DFT (LDA) run on Zr2NbMoN4 [Pmm2], Pb substitutional on Nb, 1 in 4 finished: lattice parameter a = 3.032 Å, b lattice parameter = 5.504 Å, lattice constant c = 5.270 Å, ⟨d⟩ from the doped site to its 6 NNs = 2.459 Å, per-atom volume change ΔV/V_0 = 2.828 %
HSE06@PBE run on Sb4S3Te3 [Cm], sheet, 1 layer (remark: doubtful) finished: valence band maximum below the vacuum level = 5.9 eV
MACE-MPA-0 (machine-learned potential) run on Al4N3P [Pm], O substituting for N (site 1 of 3), under +1.5% of biaxial strain in the (001) plane (on the ordered crystal's own axes), 1 in 12 finished: substitution energy = -1.9 eV
DFT-PBE run on dhcp lanthanum(0001) surface [P63/mmc], 21.2 Å film finished: average nearest-neighbor distance = 3.654 Å, film thickness measured between the outermost atomic centers = 17.92 Å, smallest interatomic separation = 3.610 Å
DFT-PBE run on epsilon-Ti2N [P42/mnm] (remark: doubtful: it includes the strain energy of another functional's geometry) finished: E_form = -1.4 eV/atom; vs measured: formation enthalpy -397.4 kJ/mol (handbook value quoted as experimental)
DFT (LDA) run on In2GaAsP2(0 1 0) surface [Cc], 18.5 Å film finished: valence band maximum below the vacuum level = 5.3 eV
DFT-PBE run on TiMoSi2(1 0 0) surface [Pmn21], 3.9 Å film finished: work function = 4.4 eV
rSCAN run on full-Heusler LiPd2Ge, neutral Pd vacancy, 32-atom cell finished: density of electronic states g(E) within roughly 0.4 eV on either side of the Fermi level = 0.384 states/eV per atom